Compound & Space group & System & Functional & Result & measured \\
\hline
Pb2Mg2SSe3 & No. 99 & +3% biaxial strain in the (110) plane & DFT-HSE06 & lattice constant a 4.196 Å; lattice constant c 11.84 Å; density 5.833 g/cm³; mean distance to the nearest neighbour 2.675 Å; shortest distance from Se to its first shell of neighbours 2.644 Å; longest distance from Se to its first shell of neighbours 3.686 Å & - \\
TiPt2Al & No. 123 & -3% biaxial strain in the (001) plane & DFT-r2SCAN & lattice constant a 2.766 Å; lattice constant c 7.529 Å; density 13.41 g/cm³; mean distance to the nearest neighbour 2.663 Å; shortest distance from Al to its first shell of neighbours 2.629 Å; longest distance from Al to its first shell of neighbours 2.766 Å & - \\
CuS2C2O6F6 & No. 2 & -1.5% uniaxial strain along [010] & r2SCAN+D3(BJ) & lattice constant a 4.725 Å; lattice constant b 4.798 Å; lattice constant c 10.55 Å; density 2.913 g/cm³; mean distance to the nearest neighbour 1.426 Å; shortest distance from S to its first shell of neighbours 1.433 Å & CuS2C2O6F6 (P-1): a = 4.99 Å (synchrotron X-ray powder diffraction, on the paper's own axes) \\
Mn6Bi2P & No. 189 & no spin & DFT-PBEsol & lattice constant a 6.428 Å; lattice constant c 3.565 Å; density 10.13 g/cm³; mean distance to the nearest neighbour 2.324 Å & - \\
Pb3Hg2S4Te & No. 160 & at 6 GPa & DFT-r2SCAN & lattice constant a 4.077 Å; lattice constant c 49.39 Å; density 8.959 g/cm³; mean distance to the nearest neighbour 2.841 Å; shortest distance from Hg to its first shell of neighbours 2.752 Å; longest distance from Hg to its first shell of neighbours 2.946 Å & - \\
RuCo2Ni2Si10 & No. 160 & - & DFT-r2SCAN & lattice constant a 3.774 Å; lattice constant c 47.83 Å; density 5.212 g/cm³; mean distance to the nearest neighbour 2.296 Å; shortest distance from Ni to its first shell of neighbours 2.303 Å; longest distance from Ni to its first shell of neighbours 2.396 Å & - \\
Cd4HgS3Te2 & No. 8 & - & DFT-r2SCAN & lattice constant a 14.44 Å; lattice constant b 4.364 Å; lattice constant c 10.64 Å; density 5.727 g/cm³; mean distance to the nearest neighbour 2.610 Å; β of the conventional cell 120.0 ° & - \\
NiZnC6N6 & Fm-3m & - & DFT-PBEsol & lattice constant a 10.25 Å; density 1.729 g/cm³; mean distance to the nearest neighbour 1.280 Å & - \\
Ba3HfTiMnO9 & No. 156 & - & DFT-r2SCAN & lattice constant a 5.676 Å; lattice constant c 6.961 Å; density 7.160 g/cm³; mean distance to the nearest neighbour 2.134 Å & - \\
PbZn5S6 & P3m1 & - & DFT-r2SCAN & lattice constant a 3.849 Å; lattice constant c 20.11 Å; density 4.676 g/cm³; mean distance to the nearest neighbour 2.371 Å & - \\
PtAuAg10 & Cm & - & DFT-r2SCAN & lattice constant a 5.749 Å; lattice constant b 9.495 Å; lattice constant c 7.663 Å; density 11.89 g/cm³; mean distance to the nearest neighbour 2.867 Å; β of the conventional cell 100.7 ° & - \\
BaB2PbO6 & R-3 & - & DFT-HSE06 & lattice constant a 5.099 Å; lattice constant c 18.16 Å; density 5.629 g/cm³; mean distance to the nearest neighbour 1.587 Å & - \\
Pb2HfO4 & No. 139 & at 15 GPa & DFT-HSE06 & lattice constant a 3.982 Å; lattice constant c 12.45 Å; density 11.06 g/cm³; mean distance to the nearest neighbour 2.094 Å; mean distance from the Pb site to its first shell of neighbours 2.277 Å & - \\
Sb4Te3 & No. 166 & +2.4% uniaxial strain along [0001] & r2SCAN+D3(BJ) & lattice constant a 4.279 Å; lattice constant c 86.09 Å; density 6.349 g/cm³; mean distance to the nearest neighbour 2.998 Å; shortest distance from Sb to its first shell of neighbours 2.910 Å; longest distance from Sb to its first shell of neighbours 3.173 Å & unstrained Sb4Te3 (R-3m): a = 4.275, c = 83.564 Å (293 K, diffraction) \\
magnesium boron nitride (Mg3BN3) & No. 123 & - & DFT-HSE06 & lattice constant a 3.076 Å; lattice constant c 7.859 Å; density 2.808 g/cm³; mean distance to the nearest neighbour 1.747 Å; shortest distance from Mg to its first shell of neighbours 2.015 Å; longest distance from Mg to its first shell of neighbours 2.250 Å & Mg3BN3 (hexagonal, Mg3BN3(I), low-pressure phase, P63/mmc): density = 2.4 g/cm³ (calculated from lattice parameters) \\
niobium diselenide (NbSe2) & No. 186 & -1% uniaxial strain along [11-20] & r2SCAN+D3(BJ) & lattice constant a 3.460 Å; lattice constant c 25.29 Å; density 6.396 g/cm³; mean distance to the nearest neighbour 2.590 Å; shortest distance from Nb to its first shell of neighbours 2.587 Å; longest distance from Nb to its first shell of neighbours 2.604 Å & unstrained NbSe2 (P63/mmc): density = 6.3 g/cm³ \\